Computed values

- rhombohedral Te₂Se (R3m), at a pressure of 0.5 GPa: r2SCAN+D3(BJ) lowest optical phonon at the zone centre (negative if imaginary) 81.52 cm⁻¹, mean lattice thermal conductivity at 300 K 2.282 W/(m K), lattice thermal conductivity across the c axis at 300 K 2.890 W/(m K), lattice thermal conductivity along the c axis at 300 K 1.064 W/(m K), mean lattice thermal conductivity at 300 K with a single isotope of each element 2.294 W/(m K)
- monoclinic Ta₂Cr₂C₃ (C2/m), (010) plane strained biaxially by +1%: r2SCAN+rVV10 density of states within about 0.2 eV of the Fermi level 0.453 states/eV per atom, energy relative to the unstrained cell 3.922 meV/atom, mean in-plane stress, positive in tension 5.769 GPa
- rhombohedral AlZn (R3̄m): WC density of states within about 0.2 eV of the Fermi level 0.331 states/eV per atom
- CaMgTi4O8 (Amm2): HSE06 elastic Debye temperature 663.8 K
- rhombohedral GaInCdSiO₆ (R3): WC (remark: doubtful) hole mass (harmonic mean over directions) 2.035 m_e
- tetragonal ordered MgS₀.₂Te₀.₈ (I4̄m2): LDA formation energy -0.95 eV/atom
- Li2Zn3 (P-3m1): PBEsol density of states within about 0.2 eV of the Fermi level 0.381 states/eV per atom
- AlB2-type VB2 (P6/mmm), +1.5% shear strain between [0001] and [1-100]: PBEsol lowest optical phonon at the zone centre (negative if imaginary) 474.6 cm⁻¹
- Sc2Ge (P63/mmc): LDA formation energy -0.71 eV/atom
- tetragonal CaFI (P4/nmm): HSE06 calculated band gap 5.47 eV
- 3R-MoS2 (R3m), at 2 GPa: optPBE-vdW (remark: without LO-TO splitting) highest zone-center phonon frequency 452 cm-1; vs expt.: MoS2 (P63/mmc) at ambient pressure: highest zone-centre phonon = 470 cm⁻¹ (300 K, infrared reflectivity)
- Sc2PdAl6 (P-3m1), on the lattice of Y2PdAl6: LDA density of states within about 0.2 eV of the Fermi level 0.523 states/eV per atom
- Mg4NiRh (Cmmm), -3% biaxial strain in the (010) plane, other dimensions held: PET-OMat-S (machine-learned potential) (remark: without LO-TO splitting) highest zone-center phonon frequency 334 cm-1
- hcp Co (P6₃/mmc), +4.5% shear deformation between [11̄00] and [0001]: PBEsol net magnetic moment 1.58 μB/atom; vs expt.: unstrained Co (P63/mmc): saturation moment per atom = 1.72 μB (extrapolated to 0 K)
- tetragonal GaCu₃Mg₄ (P4/mmm): SevenNet-l3i5 (machine-learned potential) (remark: without LO-TO splitting) highest zone-center phonon frequency 242 cm-1
- tetragonal Li₆S₂Se (I4/mmm), (001) plane strained biaxially by +1.5%: r2SCAN lattice constant a 4.152 Å, lattice constant c 17.28 Å, density 2.059 g/cm³, mean distance to the nearest neighbour 2.514 Å, shortest distance from S to its first shell of neighbours 2.506 Å, longest distance from S to its first shell of neighbours 2.510 Å
- tetragonal VCu₂LiSe₄ (P4̄2m): PBEsol volume 23.1 Å³/atom
- L12 Rh₃Nb, (111) plane strained biaxially by -1%: HSE06 calculated band gap 0.00 eV
- CO2 (P42/mnm): HSE06+D3 (remark: doubtful: two programs disagree under rVV10) volume 15.1 Å³/atom; vs expt.: CO2 (Pa-3): volume = 14.82 Å³/atom (150 K, diffraction)
- rhombohedral Zn₄CaS₄Se (R3m): r2SCAN hole mass (harmonic mean over directions) 0.476 m_e
- tetragonal PbSn₃S₈ (P422): r2SCAN volume 22.9 Å³/atom
- trigonal AlGaScN₃ (P3m1), (0001) plane strained biaxially by +1.5%: r2SCAN volume 10.0 Å³/atom
- NaCl-type SrO: AM05 hole mass (harmonic mean over directions) 0.831 m_e
- rhombohedral B₂AsSb (R3m), +2.4% (0001) biaxial strain, out-of-plane dimension fixed: GLLB-SC calculated band gap 1.19 eV